crystal & space group & expt. & functional & remark & volume [Å³/atom] \\
\hline
Sc5PdGa4 & P4/mmm & - & DFT (r2SCAN) & - & 19 \\
Be$_{6}$Mn$_{8}$Si$_{6}$O$_{24}$SeS & P23 & - & hybrid DFT (HSE06) & not the ground state & 13 \\
CaMg$_{5}$Zn$_{2}$ & Immm & - & DFT (r2SCAN) & - & 22 \\
rock salt SnSe & Fm$\bar{3}$m & volume = 27.27 Å³/atom (diffraction) & MS2 & - & 27 \\
AuSn$_{4}$Sb & C2/c & - & PET-OMAD-S (machine-learned potential) & - & 26 \\
YNi$_{6}$Ge$_{6}$ & P6/mmm & - & DFT (r2SCAN) & - & 14 \\
SrRhAs & P2$_{1}$3 & - & DFT (r2SCAN) & - & 23 \\
TaSiTe & P4/nmm & - & r2SCAN+D3(BJ) & - & 21 \\